First-principles data

## ordered InCl0.75Br0.25 (P4/mmm, no. 123)
PBEsol results
lattice constant a: 3.774 Å
lattice constant c: 15.02 Å
density: 5.012 g/cm³
mean distance to the nearest neighbour: 3.250 Å
shortest distance from In to its first shell of neighbours: 3.236 Å
longest distance from In to its first shell of neighbours: 4.001 Å

## WMo3Se8 (Imm2), -0.8% biaxial strain in the (010) plane
PBE+D3(BJ) results
longest distance from W to its first shell of neighbours: 2.530 Å
strain normal to the (010) plane: 0.334 %

## WGe2 (I4/mmm), +3% shear strain between [100] and [001]
PBEsol results
density of states within about 0.2 eV of the Fermi level: 0.281 states/eV per atom
mean Fermi velocity: 4.748 10⁵ m/s
energy relative to the unstrained cell: 6.281 meV/atom
shear stress: 4.585 GPa

## V3Si (vanadium silicide) (Fm-3m, no. 225)
PBEsol results
volume: 12.6 Å³ per atom
experimental value: V3Si (Pm-3n): volume 13.30 Å³/atom (diffraction)

## Pb2O3 (P21/c), +1.2% uniaxial strain along [100]
PBEsol results
calculated smallest direct gap: 1.217 eV

## MnPS3 (C2/m)
r²SCAN+rVV10 results
largest spin moment on one atom: 4.353 μB
experimental value: ordered moment 4.43 μB (monoclinic layered, antiferromagnetic, for Mn, neutron powder diffraction)

## K2TaNbO6 (potassium tantalum niobium oxide) (R3m, no. 160), biaxially strained by +0.75% in the (0001) plane
PBE results
volume: 13.4 Å³ per atom

## Ni3Pb2S2 (nickel lead sulfide) (R-3m, no. 166), biaxially strained by +2% in the (0001) plane
AM05+U results
volume: 16.6 Å³ per atom
experimental value: unstrained Ni3Pb2S2 (R-3m): volume 17.51 Å³/atom (diffraction)

## NaCrSe2 (R-3m)
MACE-MPA-0 (machine-learned potential) results
volume: 21.3 Å³ per atom
experimental value: volume 20.50 Å³/atom (300 K, diffraction)

## AgS3 (silver sulfide) (Im-3m, no. 229)
PBEsol results
remark: doubtful
density of states within about 0.2 eV of the Fermi level: 0.434 states/eV per atom
mean Fermi velocity: 7.188 10⁵ m/s

## AlInGa2Zn2O8 (Pm, no. 6), uniaxial strain ε = -1.5% along [100]
LDA results
remark: doubtful
hole mass (harmonic mean over directions): 1.149 m_e

## cubic K2SnBr6 (Fm-3m, no. 225), pressurized to 2 GPa
LDA results
calculated smallest direct gap: 0.552 eV

## Pb5S2SeTe2 (R3m, no. 160)
PBEsol results
volume: 31.4 Å³ per atom

## ordered Sn0.375Ge0.625 (P3m1, no. 156), biaxially strained by -1% in the (0001) plane
PBEsol0 results
remark: doubtful: the step to a band edge, which was taken from another method's bands, may not hold here
calculated band gap: 0.00 eV

## ordered Mg0.25Zn0.75O (Cc, no. 9), biaxially strained by -3% in the (001) plane
PBEsol results
hole mass (harmonic mean over directions): 0.663 m_e
energy relative to the unstrained cell: 11.72 meV/atom
mean in-plane stress, positive in tension: -5.019 GPa

## intermetallic NbMoPt6 (P-6m2, no. 187), uniaxial strain ε = +1% along [0001]
optB88-vdW results
volume: 15.9 Å³ per atom